Computed values

## CCl<sub>2</sub>Lu<sub>2</sub> [#166]
r2SCAN+D3(BJ) results
cell length a: 3.586 Å
unit-cell parameter c: 27.07 Å
volumetric mass density: 7.151 g/cm^3
mean nearest-neighbour distance: 2.542 Å
shortest center-to-vertex distance in the C coordination polyhedron: 2.441 Å
longest center-to-vertex distance in the C coordination polyhedron: 2.441 Å
measured: a = 3.602, c = 27.16 Å (3-layer polytype, X-ray diffraction)

## OSe<sub>4</sub>Sn<sub>5</sub> [#12], at 3 GPa
DFT (PBEsol) results
cell length a: 13.19 Å
lattice parameter b: 4.095 Å
unit-cell parameter c: 9.602 Å
volumetric mass density: 6.750 g/cm^3
mean nearest-neighbour distance: 2.694 Å
average O-site bond length (6 nearest neighbors): 2.576 Å